rocksalt yttrium arsenide by r2SCAN => Poisson's ratio (Voigt–Reuss–Hill average) 0.216, polycrystalline longitudinal elastic wave velocity v_l 5.354 km/s, transverse sound velocity v_t of the polycrystalline aggregate 3.221 km/s, Debye temperature (elastic) 364.3 K
LaInF6 [Fm-3m, no. 225] by PBEsol => Poisson's ratio (Voigt–Reuss–Hill average) 0.345
cesium tetrahydroaluminate (CsAlH4) [F-43m, no. 216] by LDA => Poisson's ratio (Voigt–Reuss–Hill average) 0.249, polycrystalline longitudinal elastic wave velocity v_l 2.953 km/s, transverse sound velocity v_t of the polycrystalline aggregate 1.708 km/s, Debye temperature (elastic) 214.7 K
TaW2Ru [C2/m, no. 12] by PBEsol => Poisson's ratio (Voigt–Reuss–Hill average) 0.312, polycrystalline longitudinal elastic wave velocity v_l 5.159 km/s, transverse sound velocity v_t of the polycrystalline aggregate 2.696 km/s, Debye temperature (elastic) 359.7 K
full-Heusler Sr2AuBi by r2SCAN => Poisson's ratio (Voigt–Reuss–Hill average) 0.261, polycrystalline longitudinal elastic wave velocity v_l 2.988 km/s, transverse sound velocity v_t of the polycrystalline aggregate 1.700 km/s, Debye temperature (elastic) 177.8 K
HfWB2 [Amm2, no. 38] by PBEsol => Poisson's ratio (Voigt–Reuss–Hill average) 0.199, polycrystalline longitudinal elastic wave velocity v_l 6.237 km/s, transverse sound velocity v_t of the polycrystalline aggregate 3.823 km/s, Debye temperature (elastic) 561.2 K
TaCoSi [F-43m, no. 216] by HSE06 => Poisson's ratio (Voigt–Reuss–Hill average) 0.258, polycrystalline longitudinal elastic wave velocity v_l 6.245 km/s, transverse sound velocity v_t of the polycrystalline aggregate 3.565 km/s, Debye temperature (elastic) 484.6 K
zincblende SiGe by PBEsol => Poisson's ratio (Voigt–Reuss–Hill average) 0.214, empirically estimated Vickers hardness 8.655 GPa, polycrystalline longitudinal elastic wave velocity v_l 6.323 km/s, transverse sound velocity v_t of the polycrystalline aggregate 3.815 km/s, Debye temperature (elastic) 453.5 K
Heusler ZrRu2Sn by PBEsol => Poisson's ratio (Voigt–Reuss–Hill average) 0.280, polycrystalline longitudinal elastic wave velocity v_l 5.873 km/s, transverse sound velocity v_t of the polycrystalline aggregate 3.248 km/s, Debye temperature (elastic) 424.4 K
ZnNbCu4 [F-43m] by PBEsol => Poisson's ratio (Voigt–Reuss–Hill average) 0.336, polycrystalline longitudinal elastic wave velocity v_l 5.303 km/s, transverse sound velocity v_t of the polycrystalline aggregate 2.635 km/s, Debye temperature (elastic) 376.1 K
Ti2Mo2Cu [I4/mmm] by PBEsol => Poisson's ratio (Voigt–Reuss–Hill average) 0.316, polycrystalline longitudinal elastic wave velocity v_l 6.005 km/s, transverse sound velocity v_t of the polycrystalline aggregate 3.114 km/s, Debye temperature (elastic) 422.6 K
YScPdPt [Amm2, no. 38] by PBEsol => Poisson's ratio (Voigt–Reuss–Hill average) 0.360, polycrystalline longitudinal elastic wave velocity v_l 4.120 km/s, transverse sound velocity v_t of the polycrystalline aggregate 1.925 km/s, Debye temperature (elastic) 238.2 K
Ga4C2SSe [I-4, no. 82] by PBEsol (remark: doubtful: two programs disagree under PBEsol) => Poisson's ratio (Voigt–Reuss–Hill average) 0.254
CuPbSb [P2_13, no. 198] by MACE-MPA-0 (machine-learned potential) => Poisson's ratio (Voigt–Reuss–Hill average) 0.436, polycrystalline longitudinal elastic wave velocity v_l 2.637 km/s, transverse sound velocity v_t of the polycrystalline aggregate 0.889 km/s, Debye temperature (elastic) 103.5 K
Ca3EuSn8 [P-3m1, no. 164] by PBEsol => Poisson's ratio (Voigt–Reuss–Hill average) 0.308, polycrystalline longitudinal elastic wave velocity v_l 3.325 km/s, transverse sound velocity v_t of the polycrystalline aggregate 1.753 km/s, Debye temperature (elastic) 189.0 K
K2SiCl6 [Fm-3m, no. 225] by N12 => Poisson's ratio (Voigt–Reuss–Hill average) 0.278, polycrystalline longitudinal elastic wave velocity v_l 3.111 km/s, transverse sound velocity v_t of the polycrystalline aggregate 1.726 km/s, Debye temperature (elastic) 194.5 K
IrPTe [P2_13, no. 198] by PBEsol => Poisson's ratio (Voigt–Reuss–Hill average) 0.245, polycrystalline longitudinal elastic wave velocity v_l 5.457 km/s, transverse sound velocity v_t of the polycrystalline aggregate 3.171 km/s, Debye temperature (elastic) 398.1 K
Ti3NbN4 [Pm-3m, no. 221] by r2SCAN => Poisson's ratio (Voigt–Reuss–Hill average) 0.227, polycrystalline longitudinal elastic wave velocity v_l 9.639 km/s, transverse sound velocity v_t of the polycrystalline aggregate 5.729 km/s, Debye temperature (elastic) 880.4 K
Sc6Sn2N [Fm-3m] by HSE06 => Poisson's ratio (Voigt–Reuss–Hill average) 0.303, polycrystalline longitudinal elastic wave velocity v_l 5.386 km/s, transverse sound velocity v_t of the polycrystalline aggregate 2.863 km/s, Debye temperature (elastic) 350.7 K
gold(I) nitride (Au3N) [Pm-3m, no. 221] by LDA => Poisson's ratio (Voigt–Reuss–Hill average) 0.406, polycrystalline longitudinal elastic wave velocity v_l 3.555 km/s, transverse sound velocity v_t of the polycrystalline aggregate 1.412 km/s, Debye temperature (elastic) 178.6 K
B2 RuTi [Pm-3m] by PET-OMAD-S (machine-learned potential) => Poisson's ratio (Voigt–Reuss–Hill average) 0.286, polycrystalline longitudinal elastic wave velocity v_l 6.260 km/s, transverse sound velocity v_t of the polycrystalline aggregate 3.429 km/s, Debye temperature (elastic) 471.1 K
NaMgLa2 [Pmm2, no. 25] by PBEsol => Poisson's ratio (Voigt–Reuss–Hill average) 0.274, polycrystalline longitudinal elastic wave velocity v_l 2.848 km/s, transverse sound velocity v_t of the polycrystalline aggregate 1.588 km/s, Debye temperature (elastic) 167.7 K
B1 lanthanum arsenide by PET-OMAD-S (machine-learned potential) => Poisson's ratio (Voigt–Reuss–Hill average) 0.398, polycrystalline longitudinal elastic wave velocity v_l 4.065 km/s, transverse sound velocity v_t of the polycrystalline aggregate 1.675 km/s, Debye temperature (elastic) 183.9 K
YCo2Sn [Fm-3m, no. 225] by PBEsol => Poisson's ratio (Voigt–Reuss–Hill average) 0.287, polycrystalline longitudinal elastic wave velocity v_l 5.147 km/s, transverse sound velocity v_t of the polycrystalline aggregate 2.811 km/s, Debye temperature (elastic) 371.2 K
Rb3Cr3SeS5 [Cm, no. 8] by PBEsol => Poisson's ratio (Voigt–Reuss–Hill average) 0.256, polycrystalline longitudinal elastic wave velocity v_l 4.911 km/s, transverse sound velocity v_t of the polycrystalline aggregate 2.812 km/s, Debye temperature (elastic) 335.8 K
SnSiO4 [C2221] by PBEsol (remark: doubtful: two programs disagree under PBEsol) => Poisson's ratio (Voigt–Reuss–Hill average) -0.033
BaAg5 [F-43m, no. 216] by PBEsol => Poisson's ratio (Voigt–Reuss–Hill average) 0.376, polycrystalline longitudinal elastic wave velocity v_l 3.284 km/s, transverse sound velocity v_t of the polycrystalline aggregate 1.463 km/s, Debye temperature (elastic) 178.3 K
InYAuAg [F-43m, no. 216] by LDA => Poisson's ratio (Voigt–Reuss–Hill average) 0.378, polycrystalline longitudinal elastic wave velocity v_l 3.730 km/s, transverse sound velocity v_t of the polycrystalline aggregate 1.652 km/s, Debye temperature (elastic) 205.8 K
A15 Mo3Ge [Pm-3n] by r2SCAN => Poisson's ratio (Voigt–Reuss–Hill average) 0.284, polycrystalline longitudinal elastic wave velocity v_l 6.528 km/s, transverse sound velocity v_t of the polycrystalline aggregate 3.586 km/s, Debye temperature (elastic) 481.8 K; vs experiment: Debye temperature = 510 K (polycrystal, calorimetric, low-temperature specific heat)
Hf3SiC [Pm-3m, no. 221] by PBEsol => Poisson's ratio (Voigt–Reuss–Hill average) 0.415, polycrystalline longitudinal elastic wave velocity v_l 4.221 km/s, transverse sound velocity v_t of the polycrystalline aggregate 1.608 km/s, Debye temperature (elastic) 212.3 K
double perovskite Sr2AlTaO6 [Fm-3m] by PBEsol => Poisson's ratio (Voigt–Reuss–Hill average) 0.242, polycrystalline longitudinal elastic wave velocity v_l 7.059 km/s, transverse sound velocity v_t of the polycrystalline aggregate 4.120 km/s, Debye temperature (elastic) 598.6 K
Ta3Pt [Pm-3n, no. 223] by HSE06 => Poisson's ratio (Voigt–Reuss–Hill average) 0.294, polycrystalline longitudinal elastic wave velocity v_l 4.733 km/s, transverse sound velocity v_t of the polycrystalline aggregate 2.558 km/s, Debye temperature (elastic) 329.3 K